{"compound": "Ti6AgGe", "space_group": "P-6m2", "method": "HSE06", "calculated electronic band gap [eV]": 0.00}
{"compound": "Pd8Te", "space_group": "I4/mmm", "system": "-2% uniaxial deformation along [001]", "method": "optB88-vdW", "calculated electronic band gap [eV]": 0.00}
{"compound": "Ag2HgBr2I2", "space_group": "P1", "method": "revM11", "calculated electronic band gap [eV]": 6.69}
{"compound": "WCu", "space_group": "P-1", "method": "HSE06", "calculated electronic band gap [eV]": 0.00}
{"compound": "Pt4AgTi3Cu2", "space_group": "Pmmm", "method": "revTPSS", "calculated electronic band gap [eV]": 0.00}
{"compound": "beta-elemental tin", "system": "(110) biaxial strain, ε = +2%", "method": "PBEsol+D3(BJ)", "calculated electronic band gap [eV]": 0.00, "experiment": "unstrained Sn (I41/amd): band gap 0 eV (a metal, no gap)"}
{"compound": "MgHgO2", "space_group": "R-3m", "system": "at 8 GPa", "method": "DD-r2SCANH", "calculated electronic band gap [eV]": 3.51}
{"compound": "HgAl4As4S", "space_group": "R3m", "system": "lattice parameters set to HgGa4As4S values", "method": "r2SCAN+D3(BJ)", "calculated electronic band gap [eV]": 1.69}
{"compound": "Mn (manganese metal)", "space_group": "Pm-3n", "method": "PBEsol+DMFT", "calculated electronic band gap [eV]": 0.00, "experiment": "Mn (β, P4132): band gap 0 eV (metallic, no gap)"}
{"compound": "Cs2GeF2Cl4", "space_group": "I4/mmm", "system": "(001) biaxial strain, ε = +2%", "method": "DD-PBE0", "calculated electronic band gap [eV]": 6.95}
{"compound": "SnSiO4", "space_group": "I-4", "method": "GLLB-SC", "calculated electronic band gap [eV]": 6.68}
{"compound": "Rb2LiInBr2Cl4", "space_group": "P-1", "method": "HSE06", "calculated electronic band gap [eV]": 4.43}
{"compound": "HfSeH2", "space_group": "R3m", "method": "PBEsol", "remark": "doubtful", "calculated electronic band gap [eV]": 0.44}
{"compound": "W2CoNi", "space_group": "Pmm2", "method": "HSE06", "calculated electronic band gap [eV]": 0.00}
{"compound": "Zn2SnSe4", "space_group": "I-4", "system": "P = 6 GPa", "method": "DD-RSH-CAM", "calculated electronic band gap [eV]": 2.13}
{"compound": "SiN (silicon mononitride)", "space_group": "Pnnm", "method": "PBEsol+D3", "calculated electronic band gap [eV]": 1.49}
{"compound": "MgZnSSe", "space_group": "R3m", "system": "(10-10) biaxial strain, ε = +1.5%", "method": "optB88-vdW", "calculated electronic band gap [eV]": 1.44}
{"compound": "RuPtCuAl3", "space_group": "I4/mmm", "method": "HSE06", "calculated electronic band gap [eV]": 0.00}
{"compound": "In2Ga4TeS3Se2", "space_group": "Cm", "method": "HISS", "calculated electronic band gap [eV]": 2.30}
{"compound": "MnP-type tungsten monophosphide", "system": "(010) biaxial strain, ε = +2%", "method": "r2SCAN+SOC", "calculated electronic band gap [eV]": 0.00, "experiment": "unstrained WP (Pnma): band gap 0 eV (a metal, no gap)"}
{"compound": "SrSnCl6", "space_group": "Fm-3m", "method": "PBEsol", "calculated electronic band gap [eV]": 2.09}
{"compound": "TlCdRhCl6", "space_group": "P312", "system": "+0.5% biaxial strain in the (10-10) plane", "method": "GW (G0W0 from PBEsol)", "calculated electronic band gap [eV]": 3.23}
{"compound": "MgZrPd2", "space_group": "I4/mmm", "method": "r2SCAN+SOC", "calculated electronic band gap [eV]": 0.00}
{"compound": "Al4As3Sb", "space_group": "Pmm2", "system": "P = 4.5 GPa", "method": "PBEsol", "calculated electronic band gap [eV]": 0.61}
{"compound": "PtSSe", "space_group": "C2/m", "system": "-1.2% biaxial strain in the (100) plane", "method": "r2SCAN+D3(BJ)-ATM+SOC", "calculated electronic band gap [eV]": 0.91}
{"compound": "CaAlGaTe4", "space_group": "Ama2", "method": "HSE06", "calculated electronic band gap [eV]": 1.49}
{"compound": "XeF2", "space_group": "I4/mmm", "system": "at 6 GPa", "method": "HSE06+D3", "calculated electronic band gap [eV]": 3.90}
{"compound": "Hf3VN4", "space_group": "Pmm2", "method": "WC", "calculated electronic band gap [eV]": 0.00}
{"compound": "Ti3Co", "space_group": "Immm", "system": "[100], [001] shear strain component = +1.5%", "method": "HSE06", "calculated electronic band gap [eV]": 0.00, "experiment": "unstrained Ti3Co (phase not stated): band gap 0 eV (a metal, no gap)"}
{"compound": "ScNb4Cu", "space_group": "P4/mmm", "method": "vdW-DF2", "calculated electronic band gap [eV]": 0.00}
{"compound": "W2TiSi2C5", "space_group": "R3m", "system": "+3% uniaxial strain along [0001]", "method": "HSE12s+SOC", "calculated electronic band gap [eV]": 0.00}
{"compound": "NaBeP", "space_group": "P-6m2", "method": "r2SCAN0", "calculated electronic band gap [eV]": 2.17}